DFT results

When rhombohedral ordered SnS₀.₂Se₀.₄Te₀.₄ in R-3m, no. 166 is calculated with PET-OMat-S (machine-learned potential), the compression modulus is 45 GPa. When K4OBrI in I4mm is calculated with r2SCAN meta-GGA, the lattice constant a is 5.208 Å, the lattice parameter c is 17.05 Å, the density ρ is 2.724 g cm⁻³ and the mean nearest-neighbour (NN) spacing is 2.837 Å. We ran r2SCAN meta-GGA on fcc Au (-0.75% uniaxial strain along [111]) and found that its lattice constant a is 4.124 Å, its density ρ is 18.66 g cm⁻³, its mean nearest-neighbour (NN) spacing is 2.905 Å, its smallest first-neighbour distance of gold is 2.905 Å and its longest Au–neighbour distance in the first coordination sphere is 2.927 Å. Experimentally, unstrained Au (Fm-3m) has a density of 19.3 g/cm³ (pure). Experimentally, unstrained Au (face-centred cubic, Fm-3m) has a = 4.079 Å (X-ray diffraction). When monoclinic SrH₄O₂BrCl in Cm, no. 8 is calculated with DFT (PBEsol) (remark: doubtful: the cell and its end members may not have kept one structure), the SrH₄O₂Br₂–SrH₄O₂Cl₂ mixing energy (C2/m endmembers as reference) is 0.909 meV per atom. We ran DFT (PBEsol) on tetragonal Mo₃Ru in P4/mmm, no. 123 (on the lattice of Ta3Ru) and found that its ab-plane ρ × λ is 5.351 10⁻¹⁶ Ω m² and its ρλ along the c-axis is 7.527 10⁻¹⁶ Ω m². When monoclinic Cd₂GeO₄ in C2/m, no. 12 is calculated with r2SCAN meta-GGA, the average nearest-neighbor distance at the 6-coordinate Ge site is 1.946 Å. When monoclinic Zn₃Al in C2/m, no. 12 (+2% biaxial strain in the (010) plane, other dimensions held) is calculated with HSE06 hybrid DFT, the lowest optical phonon frequency at Γ (imaginary shown as negative) is 68.90 cm⁻¹. We ran r2SCAN meta-GGA on rhombohedral BaBiO₃ in R-3, no. 148 (+3.38% shear strain between [1-100] and [0001]) (remark: doubtful: the cells may differ in a second way, such as a distortion that only some of them made, so their differences needn't come from the stated change) and found that its E(ε) − E(0) is 1.530 meV per atom and its σ_shear is 1.348 GPa. When PdSn in P63/mmc is calculated with SOGGA, the V/N is 19.5 Å3/atom. In experiments on PdSn (Pnma), the volume is 18.74 Å³/atom (diffraction). When trigonal ordered TaSe₀.₇₅S₁.₂₅ in P3m1, no. 156 (on the lattice of Pd4Se3S5) is calculated with DFT-LDA, the density of states within about 0.4 eV of the Fermi energy is 0.661 states/eV per atom. We ran r2SCAN meta-GGA on monoclinic IrRhPt₁₀ in C2/m, no. 12 and found that its lowest optical phonon frequency at Γ (imaginary shown as negative) is 79.45 cm⁻¹. When orthorhombic NbSi in Pnma, no. 62 is calculated with PBEsol+DMFT, the largest long-lived d-shell local moment in the paramagnetic state is 0.094 μ_B, the maximum instantaneous local moment of a d shell is 1.724 μ_B and the effective mass enhancement is 1.093. We ran RS-DDH on orthorhombic In₂BiSbS₆ in Pmn2₁, no. 31 (+1.5% biaxial strain in the (100) plane, other dimensions held) and found that its calculated band gap Eg is 2.42 eV. When BiTeF in P63mc is calculated with RPA@r2SCAN, the ΔEf is -1.12 eV/atom. When orthorhombic RuAsP in Pmn2₁, no. 31 (+3% biaxial strain in the (001) plane, other dimensions held) is calculated with revPBE0, the calculated band gap Eg is 1.58 eV. When unstrained RuAsP (phase not stated) is measured, the band gap is 0.8 eV. We ran DFT (PBEsol) on hexagonal Zr₃NiCu₂Al₃ in P-62m, no. 189 and found that its density of states within about 0.2 eV of the Fermi energy is 0.533 states/eV per atom, its polycrystalline shear modulus in the Voigt-Reuss-Hill approximation is 76.30 GPa, its E_Hill is 193.2 GPa, its c11 is 222.6 GPa, its c12 is 84.34 GPa and its c13 is 107.4 GPa. When monoclinic Ba₂LaZrO₆ in C2/m, no. 12 (-2.4% uniaxial strain along [010]) is calculated with r2SCAN meta-GGA, the lattice constant a is 10.72 Å, the lattice parameter b is 6.018 Å, the lattice parameter c is 6.291 Å, the density ρ is 5.988 g cm⁻³, the mean nearest-neighbour (NN) spacing is 2.242 Å and the smallest first-neighbour distance of zirconium is 2.090 Å. We ran PET-MAD-S 1.6 (machine-learned potential) on trigonal BaTaNbF₆ in P312, no. 149 and found that its vt (polycrystal) is 2.108 km/s and its Debye temperature from elastic wave velocities is 284.9 K. We ran r2SCAN meta-GGA on tetragonal In₂Sc₅TiAg₄ in I4/mmm, no. 139 and found that its ΔEf is -0.31 eV/atom. When Al2O3 in Cmc21 is calculated with rigid-ion Morse (force field), the V/N is 11.9 Å3/atom. Measurements on Al2O3 (R-3c) find a volume of 8.47 Å³/atom (diffraction). We ran r2SCAN meta-GGA on wolframite-type InVO4 in P2/c (+3% biaxial strain in the (001) plane) and found that its calculated smallest valence-to-conduction band gap at the same k-point is 1.965 eV. We ran PET-OMat-S (machine-learned potential) on rhombohedral CsNa₂BiBr₆ in R3, no. 146 (+1.2% biaxial strain in the (0001) plane) and found that its E(ε) − E(0) is 0.713 meV per atom and its mean in-plane stress (negative in compression) is 0.251 GPa. We ran HSE06 hybrid DFT on monoclinic MgWSe₄ in P2/c, no. 13 and found that its density of states within about 0.4 eV of the Fermi energy is 0.116 states/eV per atom. When hexagonal GaN is calculated with DFT-LDA, the V/N is 11.1 Å3/atom. Experimentally, it has a volume of 11.52 Å³/atom (diffraction). We ran r2SCANh on trigonal MgPb₃Sn₂Te₆ in P3m1, no. 156 and found that its calculated band gap Eg is 0.95 eV. When cubic CuCoZnGa in F-43m, no. 216 is calculated with DFT (PBEsol) (remark: without LO-TO splitting), the highest-frequency Γ mode without LO–TO splitting is 225 cm⁻¹. We ran r2SCAN meta-GGA on Mg2Si in P63/mmc and found that its calculated band gap Eg is 0.00 eV. Experiment gives Mg2Si (cubic) a band gap of 0.78 eV (indirect). We ran SevenNet-0 (machine-learned potential) on HgZn4Se2Te3 in R3m (remark: without LO-TO splitting) and found that its highest-frequency Γ mode without LO–TO splitting is 198 cm⁻¹. When orthorhombic BaMg₂As₂ in Fddd, no. 70 is calculated with DFT (PBEsol), the ΔEf is -0.88 eV/atom. We ran HSE06 hybrid DFT on IrAgCu3 in Cm (+3.6% biaxial strain in the (001) plane) and found that its calculated band gap Eg is 0.00 eV. When rhombohedral As₄Se₃ in R-3m, no. 166 (at 4.5 GPa) is calculated with r2SCAN+D3(BJ), the volumetric strain is -9.127 %. When cubic TiPtSi in F-43m, no. 216 (+0.5% biaxial strain in the (001) plane) is calculated with HLE17, the calculated band gap Eg is 0.81 eV.